According to MS-B86bl, Zn<sub>2</sub>HfY in No. 123 has a mean atomic volume of 20.0 Å3/atom. At the r2SCAN+rVV10 level, TaNi5 in Cmmm shows a formation energy from the elements of -0.20 eV atom⁻¹. According to optB86b-vdW, ThCdBr<sub>6</sub> in No. 12 has a calculated minimum vertical band gap of 2.930 eV. At the PET-OMat-S (machine-learned potential) level, AlPd<sub>2</sub>Y<sub>3</sub> in No. 123 shows a formation energy from the elements of -0.73 eV atom⁻¹. According to DFT (PBEsol), NbRb<sub>2</sub>CsSe<sub>3</sub>Te in No. 8 (remark: without LO-TO splitting) has a highest Γ-point phonon frequency of 318 cm⁻¹. At the mBEEF level, AgTaHf in No. 129 shows a formation energy from the elements of -0.08 eV atom⁻¹. According to optB88-vdW, TiTa3Si2 in Fmm2 has a D(E) averaged from about 0.2 eV below to about 0.2 eV above E<sub>F</sub> of 0.626 states/eV per atom. According to HSE12s, HgSb<sub>2</sub> in No. 98 has a D(E) averaged from about 0.2 eV below to about 0.2 eV above E<sub>F</sub> of 0.149 states/eV per atom. At the DFT (PBEsol) level, Sn<sub>8</sub>IrZn<sub>3</sub> in No. 221 shows a D(E) averaged from about 0.4 eV below to about 0.4 eV above E<sub>F</sub> of 0.503 states/eV per atom, an elastic modulus C<sub>11</sub> of 84.80 GPa, an elastic modulus C<sub>12</sub> of 54.14 GPa and an elastic modulus C<sub>44</sub> of -8.86 GPa. According to r2SCAN meta-GGA, Co<sub>2</sub>Pt in No. 63 has a D(E) averaged from about 0.2 eV below to about 0.2 eV above E<sub>F</sub> of 0.766 states/eV per atom, a spin polarization around the Fermi energy of -61.11 % and a maximum local spin moment of 2.059 μB. According to DFT (PBEsol), BaBS<sub>3</sub> in No. 1 has a mean atomic volume of 24.5 Å3/atom. According to r2SCAN meta-GGA, HfMgLi<sub>2</sub>Se<sub>4</sub> in No. 10 (remark: doubtful) has a CBM effective mass of 0.44 m0. At the HSE06 hybrid DFT level, K2Na2MgZn3P4 in Fmm2 shows a unit-cell edge length a of 8.324 Å, a unit-cell parameter b of 8.361 Å, a unit-cell edge length c of 15.11 Å, a density of 2.959 g/cm³, a ⟨d<sub>NN</sub>⟩ of 2.712 Å and a shortest P–neighbor distance in the first coordination shell of 2.478 Å. According to DFT (PBEsol), CsNa2RhCl6 in R-3 (at 6 GPa) has a lowest ω<sub>opt</sub>(Γ) (< 0 if imaginary) of 57.27 cm⁻¹. According to MACE-MPA-0 (machine-learned potential), Ag<sub>4</sub>CaP<sub>2</sub> in No. 166 has a mean atomic volume of 19.1 Å3/atom. At the PET-OMat-S (machine-learned potential) level, Sr3SeTe2 in Immm shows a bulk modulus K of 35 GPa. According to r2SCAN meta-GGA, AgLaO<sub>3</sub> in No. 167 has a mean atomic volume of 13.5 Å3/atom. According to DFT (PBEsol), SnPdAu<sub>2</sub> in No. 119 has a unit-cell edge length a of 4.110 Å, a unit-cell edge length c of 8.248 Å, a density of 14.76 g/cm³ and a ⟨d<sub>NN</sub>⟩ of 2.906 Å. At the HSE06 hybrid DFT level, GaAl<sub>2</sub>PdSr<sub>2</sub> in No. 187 shows a D(E) averaged from about 0.4 eV below to about 0.4 eV above E<sub>F</sub> of 0.543 states/eV per atom, a polycrystalline shear modulus in the Voigt-Reuss-Hill approximation of 22.22 GPa, an E<sub>Hill</sub> of 57.38 GPa, an elastic modulus C<sub>11</sub> of 93.75 GPa, an elastic modulus C<sub>12</sub> of 42.31 GPa and an elastic modulus C<sub>13</sub> of 35.27 GPa. According to PBEsol+U, SnZn<sub>2</sub>Cs<sub>2</sub>Te<sub>4</sub> in No. 12 has a calculated minimum vertical band gap of 0.898 eV. According to DD-r2SCANH, ZrSSe in P21/m (-1.5% biaxial strain in the (100) plane) has a calculated minimum vertical band gap of 1.444 eV. According to PET-OMat-S (machine-learned potential), Ti2RuCu in Fm-3m has a polycrystalline shear modulus in the Voigt-Reuss-Hill approximation of 35.94 GPa, an E<sub>Hill</sub> of 100.5 GPa, an elastic modulus C<sub>11</sub> of 186.4 GPa, an elastic modulus C<sub>12</sub> of 153.2 GPa, an elastic modulus C<sub>44</sub> of 59.86 GPa and a Poisson's ratio (Hill) of 0.398. At the HSE06 hybrid DFT level, AuNaTe in No. 216 shows a mean atomic volume of 24.9 Å3/atom. In the lab, AuNaTe (P63/mmc) shows a volume of 25.54 Å³/atom (diffraction). According to optB88-vdW, TlTi<sub>2</sub> in No. 139 has a D(E) averaged from about 0.2 eV below to about 0.2 eV above E<sub>F</sub> of 0.898 states/eV per atom and a ⟨v<sub>F</sub>⟩ of 2.667 10⁵ m/s.